TaNb3Co8 (R3m), -1% biaxial strain in the (0001) plane
functional: GGA-PBE
volume: 12 Å³/atom

Ge3SnS2Te2 (P4/mmm), at 1.5 GPa
functional: PET-OMAD-S (machine-learned potential)
volume: 24 Å³/atom

Ta$_{2}$Al$_{3}$C$_{4}$ (P6$_{3}$/mmc, no. 194)
functional: SevenNet-l3i5 (machine-learned potential)
volume: 11 Å³/atom

NbTiSSe$_{3}$ (P3m1, no. 156), at a pressure of 3 GPa
functional: rev-vdW-DF2
volume: 20 Å³/atom

chromium(II) bromide (C2/m, no. 12), at a pressure of 3 GPa
functional: DFT-LDA
remark: not the ground state; doubtful: it relaxed to a cell whose proportions differ from the given one's by over 8%
volume: 22 Å³/atom

Hf2Si2PI (P4mm)
functional: SevenNet-0 (machine-learned potential)
remark: doubtful: it relaxed to a cell whose proportions differ from the given one's by over 8%
volume: 21 Å³/atom

brookite (titanium dioxide), uniaxial [010] strain of -1.5%
functional: GGA-PBE
volume: 11 Å³/atom
experiment: unstrained TiO2 (Pbca): volume 10.72 Å³/atom (diffraction)

ordered ZnS$_{0.5}$Se$_{0.5}$ (P$\bar{4}$m2, no. 115)
functional: r2SCAN+D3(BJ)
volume: 21 Å³/atom

InB$_{3}$N$_{4}$ (Pmm2, no. 25)
functional: rev-vdW-DF2
volume: 11 Å³/atom

K2ReF4Cl2 (P4/mmm), at 1.5 GPa
functional: SevenNet-l3i5 (machine-learned potential)
volume: 20 Å³/atom

SnSiGeO$_{6}$ (P1, no. 1)
functional: PET-OMat-S (machine-learned potential)
volume: 15 Å³/atom

Sn2OS (P-4m2)
functional: DFT-LDA
volume: 21 Å³/atom